DFT results

Crystal & Symmetry & Functional & Result & experimental value \\
\hline
monoclinic SiCH6Br2 & Cm, monoclinic & r2SCAN+D4 & density 2.22 g cm⁻³; energy above the convex hull of competing phases 148 meV atom⁻¹ & - \\
sodium strontium copper arsenide NaSr$_{2}$Cu$_{3}$As$_{3}$ & P$\bar{6}$2m, No. 189 & r2SCAN+rVV10 & density 5.23 g cm⁻³; energy of cohesion 3.68 eV atom⁻¹; electronic density of states at the Fermi level N(E$_{F}$) 0.175 per eV per atom & - \\
barium mercury bromide BaHgBr$_{2}$ & Fm$\bar{3}$m, No. 225 & r2SCAN+rVV10 & ΔE$_{f}$ -1.78 eV atom⁻¹ & - \\
RbSrF3 & Pm-3m & r2SCAN meta-GGA & ΔE$_{f}$ -3.61 eV atom⁻¹ & - \\
Cs4MgBi2 & R-3m & HSE06 hybrid DFT & computed min. direct gap 1.07 eV & - \\
magnesium iron fluoride MgFeF$_{6}$ & P$\bar{1}$, No. 2 & r2SCAN+U & total magnetic moment per atom 0.00 Bohr magnetons per atom & - \\
Cs-Ag-Bi compound Cs$_{3}$Ag$_{3}$Bi$_{2}$ & P$\bar{3}$m1, No. 164 & HSE06 hybrid DFT & computed min. direct gap 1.89 eV & - \\
Hf$_{2}$NCl$_{2}$ & P$\bar{3}$m1, No. 164 & r2SCAN+rVV10 & density 8.49 g cm⁻³; energy above the convex hull of competing phases 68 meV atom⁻¹; energy of cohesion 6.04 eV atom⁻¹; electronic density of states at the Fermi level N(E$_{F}$) 0.20 per eV per atom & - \\
TmBi2O4Br & P4/mmm & r2SCAN+rVV10 & ΔE$_{f}$ -2.25 eV atom⁻¹ & - \\
LuGaS2 & P63/mmc & HSE06 hybrid DFT & total magnetic moment per atom 0.00 Bohr magnetons per atom & - \\
rubidium copper iron oxide Rb$_{4}$Cu$_{2}$Fe$_{4}$O$_{9}$ & P$\bar{1}$, No. 2 & r2SCAN+rVV10 & maximum magnetic moment on an individual atom 3.49 Bohr magnetons; magnetisation μ$_{0M}$ 0.00 T; E(lowest non-FM order) − E(FM) -435 meV per magnetic atom & - \\
BeCN$_{2}$ & R3m, No. 160 & r2SCAN meta-GGA & computed min. direct gap 5.20 eV & - \\
rubidium molybdenum oxide Rb$_{2}$MoO$_{4}$ & C2/m, No. 12 & r2SCAN+rVV10 & total magnetic moment per atom 0.00 Bohr magnetons per atom & - \\
sodium beryllium arsenide NaBeAs & P$\bar{6}$m2, No. 187 & r2SCAN+rVV10 & K$_{0}$ 49 GPa & - \\
CaIBr & P3m1, No. 156 & GGA-PBE & ΔE$_{f}$ -1.85 eV atom⁻¹ & - \\
RbBr7 & Cm & r2SCAN+rVV10 & V/N 36.0 Å^3/atom & - \\
Ta$_{2}$NiEuBa$_{2}$O$_{9}$ & P$\bar{3}$m1, No. 164 & r2SCANh & computed min. direct gap 1.50 eV; density 8.31 g cm⁻³ & - \\
iron oxide FeO & Pnma, No. 62 & r2SCAN+U & ΔE$_{f}$ -1.41 eV atom⁻¹ & FeO (Fm-3m): formation enthalpy = -266.52 kJ/mol (298 K) \\
BaLiTeF & P4/nmm, No. 129 & r2SCANh & V/N 24.7 Å^3/atom & - \\
Co2Mn3F10 & C2/m & r2SCAN+U & V/N 12.5 Å^3/atom & - \\
CoAl3O6 & R3 & PBEsol, fully quasi-harmonic & full-QHA α$_{V}$/3 at room temperature (PBEsol) 5.7 ppm/°C & - \\
nickel hafnium sulfide NiHf$_{2}$S$_{4}$ & C2/m, No. 12 & r2SCAN meta-GGA & total magnetic moment per atom 0.00 Bohr magnetons per atom & - \\
W$_{2}$O$_{4}$NCl & Pm, No. 6 & r2SCAN+D4 & ΔE$_{f}$ -1.72 eV atom⁻¹ & - \\
cesium sodium manganese chloride Cs$_{2}$NaMnCl$_{6}$ & P4/mmm, No. 123 & r2SCAN+U+rVV10 & maximum magnetic moment on an individual atom 3.75 Bohr magnetons; magnetisation μ$_{0M}$ 0.00 T; E(lowest non-FM order) − E(FM) -39.4 meV per magnetic atom & - \\
cesium silver aluminum carbide Cs$_{2}$AgAlC$_{6}$ & Amm2, No. 38 & r2SCAN meta-GGA & total magnetic moment per atom 0.00 Bohr magnetons per atom & - \\
delafossite AgScO2 & R-3m & HSE06 hybrid DFT & computed E$_{gap}$ 3.53 eV & optical gap = 3.8 eV (powder, diffuse reflectance) \\
Na-Li-Sc-Bi compound NaLi$_{2}$ScBi$_{2}$ & P$\bar{3}$m1, No. 164 & r2SCAN meta-GGA & shear modulus μ 30 GPa; Young's modulus 71 GPa & - \\
NiLaGeH & I4$_{1}$md, No. 109 & GGA-PBE & total magnetic moment per atom 0.00 Bohr magnetons per atom & - \\
sodium nickel tin oxide Na$_{4}$Ni$_{2}$Sn$_{5}$O$_{14}$ & C2, No. 5 & r2SCAN+U & computed E$_{gap}$ 2.47 eV & - \\
beta-Mg$_{2}$P$_{2}$O$_{7}$ & - & r2SCAN meta-GGA & density 3.15 g cm⁻³; energy above the convex hull of competing phases -20 meV atom⁻¹; energy of cohesion 5.50 eV atom⁻¹ & Mg2P2O7 (monoclinic, P21/c): density = 3.058 g/cm³ \\
orthorhombic RbFeSBr2 & Cmcm, orthorhombic & r2SCAN+rVV10 & ΔE$_{f}$ -1.15 eV atom⁻¹ & - \\
Eu-Pd-Cu compound Eu$_{2}$Pd$_{6}$Cu & Fm$\bar{3}$m, No. 225 & r2SCAN meta-GGA & maximum magnetic moment on an individual atom 6.61 Bohr magnetons; magnetisation μ$_{0M}$ 0.00 T; Fermi-level spin polarization magnitude 0.0 %; E(lowest non-FM order) − E(FM) -4.1 meV per magnetic atom & - \\